1. ordered Hf0.5Ti0.5O2 (space group I-4m2, No. 119), +0.8% isotropic strain within the (001) plane: MACE-MPA-0 (machine-learned potential) atomic volume 13.1 Å³ per atom
2. tetragonal BaTiO3: DFT (PBEsol) atomic volume 12.7 Å³ per atom [experiment: volume = 12.85 Å³/atom (diffraction)]
3. rock-salt ZrN (space group Fm-3m): DFT (PBE) c44 116.4 GPa, polycrystalline Poisson's ratio ν (Hill average) 0.252, longitudinal sound speed in the polycrystalline material 7.892 km/s, transverse sound velocity vt of the polycrystalline aggregate 4.542 km/s, Debye characteristic temperature from elastic data 653.4 K [experiment: C44 = 138 GPa (295 K, neutron scattering), Poisson's ratio = 0.25, Debye temperature = 515 K (calorimetric, heat capacity)]
4. ordered Si0.5Ge0.25Sn0.25 (space group P-4m2, No. 115): PET-OMAD-S (machine-learned potential) atomic volume 24.0 Å³ per atom
5. FeZrF6 (space group Fm-3m, No. 225): DFT (PBE) magnetic moment per atom 0.50 μ_B/atom
6. W2MoSi6 (space group C222, No. 21), +2.4% biaxial strain in (100), no Poisson relaxation: HSE06 hybrid DFT computed band gap 0.35 eV
7. NaCl-type HgS: DFT-LDA (remark: without LO-TO splitting) highest-frequency Γ mode without LO–TO splitting 155 1/cm [experiment: HgS (P3121): highest zone-centre phonon = 342 cm⁻¹ (Raman and infrared spectroscopy)]
8. HgZn2Pb (space group F-43m): DFT (PBEsol) cell length a 6.987 angstrom, crystal density 10.49 g/cm^3, average distance from each atom to its closest neighbor 3.025 angstrom
9. chrysoberyl (BeAl2O4): DFT (PBE) formation enthalpy -2.97 eV per atom [experiment: formation enthalpy = -2300.8 kJ/mol (chrysoberyl, 298.15 K)]
10. Fe2PtNi5 (space group P4/mmm, No. 123): revPBE DOS near EF (about ±0.2 eV) 0.761 states/eV per atom, electron spin polarization in an energy window around EF -59.74 %, maximum spin magnetic moment on a single atom 2.970 μB
11. elpasolite Cs2NaYCl6, in the unit cell of Cs2NaLaCl6: DFT (PBEsol) average distance from each atom to its closest neighbor 2.893 angstrom, mean distance d_avg of the 6 nearest atoms from the Y site 2.626 angstrom
12. KLaTi2Se6 (space group P4/mmm, No. 123): WC (remark: doubtful: it includes the strain energy of another functional's geometry) formation enthalpy -1.30 eV per atom
13. SnGeC3 (space group R3m): r2SCAN meta-GGA computed band gap 0.00 eV
14. ordered Mg0.5Zn0.5O (space group P3m1, No. 156), [0001] axis strained uniaxially by -1.6%: rigid-ion Morse (force field) atomic volume 11.8 Å³ per atom
15. wurtzite GaP, [11-20] axis strained uniaxially by +0.8%: GFN1-xTB (tight binding) E(ε) − E(0) 0.459 meV/atom, axial stress under uniaxial loading (tensile positive) 0.821 GPa
16. hexagonal diamond Si (space group P63/mmc, No. 194): Tersoff (force field) (remark: without LO-TO splitting) highest-frequency Γ mode without LO–TO splitting 536 1/cm [experiment: highest zone-centre phonon = 516 cm⁻¹ (4-layer polytype, powder, Raman at room temperature)]
17. ZrMnAuIn (space group P4mm, No. 99): DFT (PBEsol) (remark: doubtful: it includes the strain energy of another functional's geometry) formation enthalpy -0.15 eV per atom
18. InScSe3 (space group P63/mmc, No. 194): DFT (PBE) crystal density 4.821 g/cm^3, average distance from each atom to its closest neighbor 2.683 angstrom, cell length a 4.369 angstrom, unit cell dimension c 16.53 angstrom, first-shell ⟨d⟩ at the Se site 2.757 angstrom
19. GeSi2 (space group Imm2, No. 44): r2SCANh computed band gap 1.19 eV
20. Co7Pd3 (space group P3m1, No. 156), [1-100] axis strained uniaxially by -0.5%: DFT (PBE) mean strain normal to the load axis 0.158 %
21. DyNi3Cu2In (space group R-3m, No. 166): DFT (PBE) cell length a 4.942 angstrom, unit cell dimension c 29.51 angstrom
22. ordered Sn0.2Si0.8C (space group R3m, No. 160): DFT (PBE) atomic volume 11.6 Å³ per atom
23. WSn2 (space group P6422, No. 181): SevenNet-0 (machine-learned potential) lowest Γ-point phonon frequency excluding acoustic modes (imaginary reported as negative) -85.83 1/cm
24. La5NiPb3 (space group P63/mcm, No. 193): DFT (PBE) magnetic moment per atom 0.00 μ_B/atom